Th2IrGe2 in C2/m by r2SCAN meta-GGA -> calculated band gap 0.0 eV
Li2Co5AlO8 in Immm by r²SCAN+U -> largest atomic moment 2.98 μB, magnetisation 0.32 T, lead of parallel spins over the best other order -74 meV per magnetic atom
trigonal Ac$_{2}$O$_{2}$Te in P$\bar{3}$m1, trigonal by r2SCAN meta-GGA -> electronic permittivity by r2SCAN 5.30
tetragonal Mo$_{4}$BiNa$_{5}$O$_{16}$ in I4$_{1}$/a, tetragonal by r2SCAN meta-GGA -> volume 14 Å³ per atom
trigonal Ir$_{2}$SrAs$_{2}$ in P3$_{2}$21, trigonal by r2SCAN meta-GGA -> calculated band gap 0.2 eV
chalcopyrite copper aluminium disulphide by r²SCAN, averaged at 300 K -> mean hole mass 1.53 mₑ; vs measured: hole mass 1.1 m_e (single crystal, heavy holes, topmost valence band V1, from exciton translation mass 1.0-1.3, exciton reflectivity analysis)
rhombohedral Bi$_{4}$Se$_{3}$ in R$\bar{3}$m, rhombohedral by DFT (PBEsol) -> formation energy -0.3 eV per atom
MgF2 in Pa-3, temperature: 300 by r2SCAN meta-GGA -> share of the heat-carrying phonons' scattering that is by four-phonon collisions at 300 K by the Boltzmann equation in r2SCAN 6 %, free path beyond which half of the heat is carried at 300 K by the Boltzmann equation in r2SCAN 8.8 nm
tetragonal ZrBaN$_{2}$ in P4/nmm, tetragonal by r²SCAN+rVV10 -> magnetic moment 0.0 μB per atom
trigonal Ta$_{2}$CTe$_{2}$ in P$\bar{3}$m1, trigonal by r²SCAN+rVV10 -> density 10.59 g/cm³, energy above competing phases -13 meV/atom, cohesive energy 6.44 eV/atom, states at Fermi level 0.17 per eV per atom
tetragonal PtK$_{2}$At$_{6}$ in I4/mmm, tetragonal by r²SCAN with spin-orbit coupling -> inversion energy by r2SCAN (negative if inverted) -0.14 eV
orthorhombic Si$_{3}$P$_{2}$ in Imma, orthorhombic by DD-r²SCANH -> excess of the least direct gap over the band gap by DD-r2SCANH 0.00 eV
rhombohedral BNH$_{2}$ in R3m, rhombohedral by r²SCAN+rVV10 -> volume 6 Å³ per atom; vs measured: BNH2 (P43212): volume 10.14 Å³/atom (diffraction)
tetragonal V$_{2}$BiSmO$_{8}$ in I$\bar{4}$, tetragonal by r2SCAN meta-GGA -> density 6.49 g/cm³, energy above competing phases 10 meV/atom
trigonal PtNa$_{2}$C$_{2}$ in P$\bar{3}$m1, trigonal by r2SCAN meta-GGA -> electronic permittivity 9.45
Li3AuSe2 in R-3c by HSE06 hybrid DFT -> calculated least direct gap 3.23 eV